r²SCAN predicts that Ni2HfTiO6 (R3) (+0.8% biaxial strain in the (0001) plane) has an atomic volume of 11 Å3/atom.

GGA-PBE gives Na2AuP (sodium gold phosphide) (Cmcm, no. 63) (uniaxially strained by +1% along [001]) an atomic volume of 22 Å3/atom.

GFN1-xTB (tight binding) gives Al3PAs2 (Imm2, no. 44) an atomic volume of 22 Å3/atom.

GFN1-xTB (tight binding) predicts that ordered GaP0.5As0.5 (Pmn21, no. 31) (biaxial ε∥ = +1%, (001) plane) has an atomic volume of 23 Å3/atom.

GGA-PBE gives YIn2N3 (P-3m1) an atomic volume of 14 Å3/atom.

GGA-PBE predicts that ordered Ta0.5Nb0.5C (Pmm2, no. 25) has an atomic volume of 12 Å3/atom.

Tersoff (force field) predicts that diamond-cubic Ge (Fd-3m) (at 3 GPa) has an atomic volume of 22 Å3/atom. As measured, Ge (Fd-3m) at ambient pressure has a volume of 22.63 Å³/atom (diffraction).

PET-OMAD-S (machine-learned potential) predicts that PbSn4Te5 (lead tin telluride) (I4/mmm, no. 139) has an atomic volume of 31 Å3/atom.